Calculated properties

DFT (r2SCAN) gives Co<sub>3</sub>Fe (space group P4/mmm) a highest magnetic moment on any atom of 3.01 μB, a magnetization of 2.25 T, a magnitude of the spin polarization at the Fermi level of 64 % and an energy by which FM order is favored over the best competing order of 196 meV per magnetic atom.

DD-r2SCANH with spin-orbit coupling gives enargite-type copper thiophosphate a calculated energy gap of 2.17 eV.

hybrid DFT (HSE06) predicts that I<sub>8</sub>NbTa (space group Cc) has a calculated energy gap of 1.17 eV.

DFT (r2SCAN) predicts that As<sub>4</sub>EuFe<sub>4</sub>K (space group P4/mmm) has a crystallographic density D<sub>x</sub> of 5.85 g/cc, a cohesive energy of 3.82 eV/atom and a DOS at E<sub>F</sub> of 0.72 per eV per atom.

DFT (r2SCAN) predicts that Hf<sub>3</sub>Lu<sub>2</sub>O<sub>9</sub> (space group Cm) has a crystallographic density D<sub>x</sub> of 10.04 g/cc and an energy relative to the most stable decomposition products of 47 meV per atom.

r2SCAN+U predicts that MnO<sub>4</sub>Ru (space group P2/c) has a highest magnetic moment on any atom of 2.90 μB, a magnetization of 0.20 T and a magnitude of the spin polarization at the Fermi level of 95 %.

hybrid DFT (HSE06) predicts that cesium tin tribromide (space group Pna2<sub>1</sub>) has a calculated energy gap of 1.21 eV.

DFT (r2SCAN) predicts that Al<sub>2</sub>As<sub>2</sub>KNi<sub>4</sub> (space group I4/mmm) has a modulus of rigidity of 32.9 GPa and a modulus of elasticity of 83 GPa.

optB86b-vdW gives Nb2Se3S (space group P3m1) a formation enthalpy of -0.94 eV/atom.

DFT (r2SCAN) gives Ba<sub>7</sub>NaNd<sub>4</sub>Zn<sub>24</sub> (space group Cm) a crystallographic density D<sub>x</sub> of 5.84 g/cc and a DOS at E<sub>F</sub> of 0.687 per eV per atom.

r2SCAN+rVV10 predicts that N<sub>2</sub>O<sub>2</sub>PTa (space group Cmcm) has a mean atomic volume of 11.3 Å^3/atom.

DFT (r2SCAN) predicts that Cs<sub>2</sub>I<sub>6</sub>PTl (space group Fm-3m) has a crystallographic density D<sub>x</sub> of 4.70 g/cc, an energy relative to the most stable decomposition products of 30 meV per atom and a cohesive energy of 2.32 eV/atom.

PBEsol, at 300 K with vibrations predicts that Sc2Ti2B5C (space group P-3m1) has a PBEsol volume at 300 K including vibrational effects of 10.23 Å^3/atom.

rev-vdW-DF2 predicts that Cl<sub>6</sub>FrTa (space group C2/c) has a mean atomic volume of 29.3 Å^3/atom.

DFT (PBEsol) gives Zr2ReH6 (space group I4/mmm) a crystallographic density D<sub>x</sub> of 8.57 g/cc and a DOS at E<sub>F</sub> of 0.24 per eV per atom.

hybrid DFT (HSE06) predicts that Ag<sub>3</sub>Se<sub>2</sub>Tl (space group P-3m1) has a calculated E<sub>g</sub> (direct) of 2.30 eV, a crystallographic density D<sub>x</sub> of 6.22 g/cc and an energy relative to the most stable decomposition products of 26 meV per atom.

r2SCAN+U gives CrCsF<sub>6</sub>Sc (space group I-4m2) (remark: the magnetic order is undecided) a highest magnetic moment on any atom of 3.11 μB, a magnetization of 0.00 T and an energy by which FM order is favored over the best competing order of 0.0 meV per magnetic atom.

r2SCAN+rVV10 predicts that Cl<sub>3</sub>RhTe<sub>6</sub> (space group R-3c) has a magnetic moment of 0.00 Bohr magnetons per atom.

hybrid DFT (HSE06) predicts that T′-Nd2CuO4 (space group I4/mmm) (remark: 4f levels left out) has a calculated energy gap of 2.31 eV.

r2SCAN+rVV10 gives CeRbSe<sub>2</sub> (space group R-3m) a formation enthalpy of -2.02 eV/atom.

DFT (r2SCAN) gives BPdRh<sub>2</sub>Sc (space group Pmma) a mean atomic volume of 14.0 Å^3/atom.

r2SCAN+U predicts that Rb9Ni8O17 (space group P1) has a crystallographic density D<sub>x</sub> of 3.78 g/cc and an energy relative to the most stable decomposition products of 52 meV per atom.

r2SCAN+rVV10 gives potassium hydroxide (space group Cmc2<sub>1</sub>) a mean atomic volume of 13.2 Å^3/atom. Experimentally, KOH (P21/c) has a volume of 14.04 Å³/atom (diffraction).

r2SCAN+rVV10 gives HgI<sub>4</sub>Tl<sub>2</sub> (space group Pnma) a formation enthalpy of -0.52 eV/atom.

r2SCAN+rVV10 gives silver indium telluride (space group P-4m2) a formation enthalpy of -0.32 eV/atom. In the lab, AgInTe2 (I-42d) shows a formation enthalpy of -115 kJ/mol, or -0.298 eV per atom (at 298 K, by electromotive force measurements).

r2SCAN+U gives FeS2O6F2 (space group P-1) a formation enthalpy of -1.72 eV/atom.

DFT (PBE) gives Li4Tl2BiSb (space group P4/mmm) a formation enthalpy of -0.40 eV/atom.

hybrid DFT (HSE06) predicts that AgCoF<sub>3</sub> (space group P2<sub>1</sub>/m) has an electronic band gap at the HSE06 level of 2.94 eV.

DFT (r2SCAN) predicts that Ca<sub>2</sub>Pd<sub>5</sub>Zn<sub>12</sub> (space group Cm) has a magnetic moment of 0.00 Bohr magnetons per atom.

DFT (r2SCAN) gives HfOsAs (space group Pnma) a crystallographic density D<sub>x</sub> of 15.06 g/cc, an energy relative to the most stable decomposition products of 145 meV per atom, a cohesive energy of 6.41 eV/atom and a DOS at E<sub>F</sub> of 0.41 per eV per atom.

r2SCAN+U gives CoLaO<sub>4</sub>Sr (space group P-1) a crystallographic density D<sub>x</sub> of 6.34 g/cc and an energy relative to the most stable decomposition products of -21 meV per atom.

r2SCAN+rVV10 gives IMoSe (space group F-43m) a crystallographic density D<sub>x</sub> of 6.87 g/cc, an energy relative to the most stable decomposition products of -5 meV per atom and a cohesive energy of 3.99 eV/atom.